Computed values

Crystal	Space group	Case	Functional	Remark	Result	measured
ZrGa2-type Al2Ti	-	uniaxially strained by +0.75% along [001]	PET-OMat-S (machine-learned potential)	-	volume per atom 16.0 Å^3/atom	unstrained Al2Ti (Cmmm): volume 16.09 Å³/atom (diffraction)
trigonal ordered CdS0.5Se0.5	P3m1	uniaxially strained by +1.5% along [0001]	r2SCAN+D4	-	volume per atom 27.0 Å^3/atom	-
orthorhombic CoSBr	Pmmn	-	LDA	-	volume per atom 18.5 Å^3/atom	-
tetragonal Sc2LaS4I	P4/mmm	uniaxially strained by -3% along [100]	LDA	-	calculated lowest direct band-gap energy E_dir 0.434 eV	-
cubic mercury iron aluminum sulfide HgFeAl4S8	F-43m	-	MACE-MPA-0 (machine-learned potential)	-	volume per atom 19.0 Å^3/atom	-
monoclinic ordered Si0.5Ge0.5	Pm	uniaxially strained by -0.8% along [010]	PBE	doubtful: the gap is so narrow that the bands may be inverted	direction-averaged hole mass m_h (harmonic mean) 0.141 m₀	-
rhombohedral InNO3	R3m	keeping the AgNO3 lattice	PBE	-	calculated band gap 0.70 eV	-
tetragonal tantalum arsenide TaAs	I4_1md	-0.75% equibiaxial strain in (001)	SevenNet-0+D3(BJ) (machine-learned potential)	-	volume per atom 17.0 Å^3/atom	-
trigonal Mn-Fe-Pt compound MnFe2Pt	P3m1	-	WC	-	net spin moment 0.48 μB/atom	-
SrMg	Pm-3m	at 4 GPa	PET-MAD-S 1.6 (machine-learned potential)	without LO-TO splitting	highest phonon wavenumber at q = 0 (without LO–TO splitting) 208 1/cm	-
hexagonal titanium chromium aluminum nitride Ti2Cr2AlN3	P6_3mc	-3% equibiaxial strain in (0001)	PBE	-	ε_zz (z normal to the (0001) plane) 1.942 %	-
TiVGe2Si2	F222	+2.25% shear strain between [001] and [100]	PBEsol	-	calculated band gap 0.00 eV	-
In2GaSb3S9	-	sheet	HSE06@PBE	doubtful	VBM depth below vacuum 5.93 eV	-
hexagonal ordered Hg0.5Cd0.5S	P6_3mc	-	PBEsol	-	volume per atom 25.2 Å^3/atom	-
trigonal ordered GaP0.5As0.5	P3m1	-1.5% equibiaxial strain in (0001)	PET-OMAD-S (machine-learned potential)	-	strain-induced change in total energy 5.336 meV/atom; avg. in-plane stress (+ = tension) -2.713 GPa	-
monoclinic strontium hafnium tantalum oxide Sr2HfTaO6	C2/m	-	MACE-MPA-0 (machine-learned potential)	-	volume per atom 13.6 Å^3/atom	-